{"compound": "Ag5Li3", "space_group": "P4/mmm", "system": "at a pressure of 9 GPa", "method": "DFT (r2SCAN)", "electronic DOS in a window of about ±0.2 eV centered on the Fermi energy [states/eV per atom]": 0.307}
{"compound": "WNi7", "space_group": "P-6m2", "system": "uniaxially strained by -1.5% along [1-100]", "method": "DFT-PBEsol", "electronic DOS in a window of about ±0.2 eV centered on the Fermi energy [states/eV per atom]": 0.981, "strain energy per atom [meV atom⁻¹]": 2.302, "applied uniaxial stress (σ > 0 for tension) [GPa]": -4.402}
{"compound": "strontium cobalt tungstate", "space_group": "Fm-3m", "system": "+1.6% isotropic strain within the (001) plane", "experiment": "unstrained Sr2CoWO6 (P21/c): ordered moment = 2.35 μB (powder, for Co, 4 K, neutron diffraction)", "method": "WC", "electronic DOS in a window of about ±0.2 eV centered on the Fermi energy [states/eV per atom]": 0.423, "spin polarization P close to the Fermi level [%]": -95.23, "maximum site-projected spin moment [μ_B]": 2.563}
{"compound": "NiTi2S4", "space_group": "C2/m", "system": "at a pressure of 2 GPa", "method": "WC", "electronic DOS in a window of about ±0.2 eV centered on the Fermi energy [states/eV per atom]": 0.320}
{"compound": "MnRh5Ag2", "space_group": "I4/mmm", "system": "on the lattice of MnRh5Cu2", "method": "hybrid DFT (HSE06)", "electronic DOS in a window of about ±0.2 eV centered on the Fermi energy [states/eV per atom]": 0.581, "spin polarization P close to the Fermi level [%]": 20.72, "maximum site-projected spin moment [μ_B]": 3.889}
{"compound": "V2Mn3CoSi2", "space_group": "R3m", "method": "optB88-vdW", "remark": "doubtful: the average over energy may be far from the value at the Fermi level itself, and can even change the other way", "electronic DOS in a window of about ±0.2 eV centered on the Fermi energy [states/eV per atom]": 0.302}
{"compound": "TiIn2AlO6", "space_group": "R3", "system": "-1% isotropic strain within the (0001) plane", "method": "DFT (LDA)", "electronic DOS in a window of about ±0.2 eV centered on the Fermi energy [states/eV per atom]": 0.509, "spin polarization P close to the Fermi level [%]": 90.99, "maximum site-projected spin moment [μ_B]": 0.685}
{"compound": "Nb5Cd", "space_group": "Cmmm", "method": "DFT (r2SCAN)", "electronic DOS in a window of about ±0.2 eV centered on the Fermi energy [states/eV per atom]": 0.899, "Hill shear modulus [GPa]": 53.47, "aggregate Young's modulus Y (VRH) [GPa]": 144.2, "Poisson's ratio (Voigt–Reuss–Hill average)": 0.348, "longitudinal wave speed c_L in a polycrystal [km/s]": 5.129, "transverse elastic wave velocity in the polycrystal [km/s]": 2.474}
{"compound": "quaternary Heusler MnFeCoGa", "space_group": "F-43m", "method": "OFR2", "electronic DOS in a window of about ±0.2 eV centered on the Fermi energy [states/eV per atom]": 1.308, "mean Fermi speed [10⁵ m/s]": 1.567, "spin polarization P close to the Fermi level [%]": -12.22, "maximum site-projected spin moment [μ_B]": 2.430}
{"compound": "KDyO2", "space_group": "R-3m", "method": "OFR2", "remark": "doubtful: the average over energy may be far from the value at the Fermi level itself, and can even change the other way", "electronic DOS in a window of about ±0.2 eV centered on the Fermi energy [states/eV per atom]": 1.046}
{"compound": "manganese ditelluride", "space_group": "R-3m", "system": "(0001) biaxial strain, ε_∥ = -2.4%, ε_⊥ = 0", "experiment": "unstrained MnTe2 (cubic, Pa-3): ordered moment = 5 μB (for Mn, 4.2 K)", "method": "DFT (LDA)", "electronic DOS in a window of about ±0.2 eV centered on the Fermi energy [states/eV per atom]": 0.740, "spin polarization P close to the Fermi level [%]": -23.87, "maximum site-projected spin moment [μ_B]": 2.912}
{"compound": "Mg4RhPd2Ag", "space_group": "R-3m", "system": "+3% biaxial strain in the (0001) plane, other dimensions held", "method": "vdW-DF-C09", "electronic DOS in a window of about ±0.2 eV centered on the Fermi energy [states/eV per atom]": 0.424}
{"compound": "ZnAu2Ga", "space_group": "P63/mmc", "method": "SCAN", "electronic DOS in a window of about ±0.2 eV centered on the Fermi energy [states/eV per atom]": 0.178}
{"compound": "Ti4RuAu", "space_group": "P4/mmm", "method": "DFT-PBEsol", "electronic DOS in a window of about ±0.2 eV centered on the Fermi energy [states/eV per atom]": 0.603}
{"compound": "MnNi6Cu", "space_group": "P4/mmm", "method": "PBEsol+SOC", "electronic DOS in a window of about ±0.2 eV centered on the Fermi energy [states/eV per atom]": 1.213, "maximum site-projected spin moment [μ_B]": 3.128, "largest absolute orbital contribution to an atom's magnetic moment [μ_B]": 0.044}
{"compound": "Y2Zn2In", "space_group": "P4/mbm", "method": "hybrid DFT (HSE06)", "remark": "doubtful", "electronic DOS in a window of about ±0.2 eV centered on the Fermi energy [states/eV per atom]": 0.519}
{"compound": "VTaGe", "space_group": "I4/mmm", "method": "rev-vdW-DF2+SOC", "electronic DOS in a window of about ±0.2 eV centered on the Fermi energy [states/eV per atom]": 0.866}
{"compound": "Ba2ZrTaO6", "space_group": "Fm-3m", "method": "v2-sregTM", "electronic DOS in a window of about ±0.2 eV centered on the Fermi energy [states/eV per atom]": 0.204}
{"compound": "Nb2WSe6", "space_group": "C2/m", "method": "HSE06+D3(BJ)", "remark": "doubtful", "electronic DOS in a window of about ±0.2 eV centered on the Fermi energy [states/eV per atom]": 0.188}
{"compound": "RhInCu2", "space_group": "Pmm2", "system": "lattice fixed to that of RhAgCu2", "method": "DFT (r2SCAN)", "electronic DOS in a window of about ±0.2 eV centered on the Fermi energy [states/eV per atom]": 0.440, "Hill shear modulus [GPa]": 62.52, "aggregate Young's modulus Y (VRH) [GPa]": 169.8, "Poisson's ratio (Voigt–Reuss–Hill average)": 0.358, "longitudinal wave speed c_L in a polycrystal [km/s]": 5.177, "transverse elastic wave velocity in the polycrystal [km/s]": 2.435}
{"compound": "PbGe9", "space_group": "I-4m2", "system": "+1% biaxial strain in the (100) plane, other dimensions held", "method": "DFT (r2SCAN)", "electronic DOS in a window of about ±0.2 eV centered on the Fermi energy [states/eV per atom]": 0.054, "strain energy per atom [meV atom⁻¹]": 1.926, "half-trace of the in-plane stress tensor (compression negative) [GPa]": 1.428}
{"compound": "Hf8Cr", "space_group": "I4/mmm", "method": "WC", "electronic DOS in a window of about ±0.2 eV centered on the Fermi energy [states/eV per atom]": 1.533}
{"compound": "Na2CdPb", "space_group": "Cmcm", "method": "PBEsol+D3", "electronic DOS in a window of about ±0.2 eV centered on the Fermi energy [states/eV per atom]": 0.302}
{"compound": "ScNi4Cu", "space_group": "F-43m", "method": "PBEsol+SOC", "electronic DOS in a window of about ±0.2 eV centered on the Fermi energy [states/eV per atom]": 1.040}